Calculated properties

Formula; Symmetry; Case; Method; Remark; Result; expt.
(11-20)-oriented ZnCd2S2Te surface; P3m1, #156; 4.1 Å slab; vdW-DF2; -; theoretical smallest direct gap 1.959 eV; -
(001)-oriented AlGa2InS6 surface; C2/c, #15; 9.3 Å slab; PBEsol; -; theoretical smallest direct gap 1.595 eV; -
(11-20)-oriented Zn4CdSe2Te3 surface; R3m, #160; 4.2 Å slab; HISS; -; theoretical smallest direct gap 3.493 eV; -
(11-20)-oriented AgBr3 surface; R-3m, #166; 6.3 Å slab; HSE06; -; theoretical smallest direct gap 2.065 eV; -
SbS2; C2/m, #12; two-dimensional (2D) nanosheet, layer number N = 1; r2SCAN+D3(BJ); -; theoretical smallest direct gap 2.320 eV; -
SrAs; P-6m2; -; r²SCAN; -; theoretical smallest direct gap 1.006 eV; -
(001)-oriented ZrZn2F8 surface; C2/m, #12; 8.5 Å slab; vdW-DF3-opt2; -; theoretical smallest direct gap 4.912 eV; -
Rb2Cd2SSe2; C2/m; -; LDA; -; theoretical smallest direct gap 1.046 eV; -
Si2GeSn; Fmm2; (010) surface, 19.4 Å film, hydrogen-capped; LDA; doubtful: the gap is so narrow that the bands may be crossed or inverted; theoretical smallest direct gap 0.304 eV; -
Ba2Zr3O8; C2/m; -; HSE06; -; theoretical smallest direct gap 5.729 eV; -
Mg5CaP4; P-3m1, #164; -; PBEsol; -; theoretical smallest direct gap 1.939 eV; -
SrIn2N2; P63/mmc; (11-20) surface, 7.0 Å film; PBEsol; -; theoretical smallest direct gap 0.354 eV; -
(11-20)-oriented ZnYAsO surface; R-3m, #166; 5.9 Å slab; PBEsol; -; theoretical smallest direct gap 1.144 eV; bulk ZnYAsO (P4/nmm): band gap = 1.9 eV (optical)
ZnCd2Se3; -; (110) thin film, film thickness ca. 8 Å, Miller–Bravais indices {21-30} in the hexagonal parent, S substitution at the outermost Se positions; HSE12; -; theoretical smallest direct gap 3.042 eV; -
(100)-oriented Al2InAs2Sb surface; I-4m2, #119; 8.5 Å slab; HSE03; -; theoretical smallest direct gap 1.648 eV; -
Al4InPSb4; I-4, #82; -; r²SCAN; -; theoretical smallest direct gap 1.815 eV; -
Y2GeCl2; R-3m; sheet, 2 layers; HSE06+D3; -; theoretical smallest direct gap 1.103 eV; -
(10-11)-oriented ilmenite-type zinc tin trioxide surface; R-3, #148; 13.1 Å slab; HISS; -; theoretical smallest direct gap 3.912 eV; bulk ZnSnO3 (R-3): band gap = 3.7 eV (powder, optical absorption)
TaTlF6; Fm-3m, #225; -; HSE06; -; theoretical smallest direct gap 6.671 eV; -
B5P2AsSb2; C2; -; HISS; -; "theoretical smallest direct gap 2.759 eV; hole mass (harmonic mean over directions) 0.293 m_e"; -
(11-20)-oriented Cu2NaKTe2 surface; P-3m1, #164; 6.6 Å slab; HISS; -; theoretical smallest direct gap 2.797 eV; -
(100)-oriented Zn2HgSSe2 surface; I-4m2, #119; 8.0 Å slab; PBEsol; -; theoretical smallest direct gap 1.063 eV; -
(010)-oriented AlGaInP3 surface; Cc, #9; 5.9 Å slab; GW (G₀W₀@PBEsol); -; theoretical smallest direct gap 1.914 eV; -
MgCaGe; Pnma, #62; -; HSE03+SOC; -; theoretical smallest direct gap 0.245 eV; -